Computed values

Q: What does rigid-ion Morse (force field) give for SnZrSrBaO6 [P4mm, No. 99] (1/1 superlattice)?
A: The V/N is 14.2 Å³/atom.

Task: estimate the PET-OMat-S+D3(BJ) (machine-learned potential) result for a two-dimensional crystal of ZrNBr.
Answer: heat of formation -1.86 eV/atom

Q: What does r2SCAN give for NiCoAsP [P3m1, No. 156] (3/3 superlattice)?
A: The calculated Eg is 0.00 eV.

Q: What does r2SCAN give for Cs2Sn2IBr4Cl [P4/mmm] (1 + 1 superlattice)?
A: The me* is 0.14 m_0.

Task: estimate the PBEsol result for TiZrGe [Cmcm].
Answer: a 3.827 Å, unit-cell parameter b 10.02 Å, lattice parameter c 5.589 Å, theoretical density 6.560 g/cm3, mean nearest-neighbour distance 2.656 Å and average distance between Ge and its 9 nearest neighbours 2.758 Å

Q: What does PBE0@PBE give for a two-dimensional crystal of WO2?
A: The electron affinity χ is 4.22 eV.

Task: estimate the r2SCAN result for W2NbTaGe2Si6 [Pm, No. 6] (1/1 superlattice).
Answer: V/N 14.4 Å³/atom

Task: estimate the r2SCAN+rVV10 result for a sheet of WSe2 (two layers, turned 180°, Se over a hollow).
Answer: valence band maximum below the vacuum level 5.27 eV

Q: What does PBEsol give for ScGaAlN3 [I4mm] (remark: doubtful)?
A: The me* is 0.24 m_0.

Task: estimate the PBE result for HfGe [P6_3/mmc, No. 194].
Answer: V/N 21.1 Å³/atom

Q: What does r2SCAN+D3(BJ) give for TaNbS2Te2 [P3m1] (remark: doubtful: the average over energy may be far from the value at the Fermi level itself, and can even change the other way)?
A: The N(E) within ~0.4 eV of EF is 0.704 states/eV per atom.

Q: What does PBE+D3(BJ) give for MoTeSe [R3m]?
A: The V/N is 21.8 Å³/atom.

Task: estimate the PBEsol result for vacancy-ordered double perovskite WCs2Cl6.
Answer: V/N 29.0 Å³/atom
In the lab, it shows a volume of 29.87 Å³/atom (293 K, diffraction).

Task: estimate the RPBE+D3 result for a two-dimensional crystal of Bi2Te3.
Answer: electron affinity χ 3.57 eV

Q: What does PET-OMat-S (machine-learned potential) give for In2Al4As4BiP [P3m1, No. 156] (2/2 superlattice)?
A: The heat of formation is -0.28 eV/atom.

Q: What does HSE06 give for a sheet of TiSe2 (two layers, parallel, Se over Se)?
A: The calculated minimum direct band gap is 1.608 eV.

Task: estimate the LDA result for In2GaAlAs2P2 [Pmm2] (2 + 2 superlattice).
Answer: reciprocal of the direction-averaged inverse hole effective mass 0.135 m_0

Q: What does r2SCAN give for AlLuYLaO6 [R3, No. 146] (1/1 superlattice)?
A: The V/N is 13.3 Å³/atom.

Task: estimate the LDA result for GeSe2 [P-3m1, No. 164].
Answer: calculated Eg 0.00 eV
Measurements on GeSe2 (amorphous) find an optical gap of 2.2 eV (optical absorption).

Q: What does vdW-DF-cx give for a two-dimensional crystal of InS (bilayer, 180° twist, S on top of In)?
A: The calculated minimum direct band gap is 1.464 eV.

Task: estimate the PET-OMat-S (machine-learned potential) result for Cu2TlInS4 [I-4].
Answer: VRH shear modulus G 23.52 GPa, Young's modulus E in the Hill approximation 62.31 GPa, elastic constant C11 77.20 GPa, elastic constant C12 49.72 GPa, elastic constant C13 50.50 GPa and elastic constant C33 76.73 GPa

Task: estimate the PBEsol result for GeSiAs2O [Cc, No. 9].
Answer: a 10.53 Å, unit-cell parameter b 6.348 Å, lattice parameter c 6.098 Å, theoretical density 4.343 g/cm3, mean nearest-neighbour distance 1.981 Å and angle between the a and c axes of the conventional cell 90.44 deg

Task: estimate the r2SCAN+rVV10 result for a sheet of BiSbSeTe2 (two layers, parallel, Te over Te) (remark: doubtful).
Answer: electron affinity χ 4.28 eV

Q: What does PBE+D3(BJ) give for a sheet of GaSe (two layers, parallel, Se over Se)?
A: The bilayer E_bind per unit area is 0.195 J m-2.

Q: What does PBE give for PdAgCo2 [P-6m2, No. 187] (4/4 superlattice)?
A: The N(E) within ~0.4 eV of EF is 1.123 states/eV per atom, the spin polarization near EF is -73.13 % and the largest atomic spin magnetic moment is 1.948 μ_B.

Q: What does GFN1-xTB (tight binding) give for Al3Ga3P4As2 [Cm] (1 + 1 superlattice)?
A: The VRH shear modulus G is 34.63 GPa, the Young's modulus E in the Hill approximation is 87.59 GPa, the max. Γ phonon freq. (computed cell) is 391.8 cm^-1, the ν_VRH is 0.265, the Vickers hardness predicted by an empirical model is 5.229 GPa and the polycrystalline longitudinal sound velocity is 5.540 km s⁻¹.

Q: What does PBE give for Al2SbAs [Pmm2, No. 25] (3/3 superlattice)?
A: The bulk elastic modulus is 57 GPa.

Q: What does PBEsol give for SnSiO4 [F-43m, No. 216]?
A: The heat of formation is -2.04 eV/atom.

Q: What does PBEsol give for SnBiPtPd [P3m1, No. 156] (1/1 superlattice)?
A: The V/N is 21.1 Å³/atom.

Task: estimate the vdW-DF-C09 result for Ag2LiGe [Fm-3m, No. 225] (remark: doubtful: it includes the strain energy of another functional's geometry).
Answer: heat of formation -0.17 eV/atom

Task: estimate the PBEsol result for Y2CF [R-3m, No. 166].
Answer: N(E) within ~0.4 eV of EF 0.372 states/eV per atom

Task: estimate the rVV10 result for AuInB2C2 [P-3m1, No. 164].
Answer: V/N 12.9 Å³/atom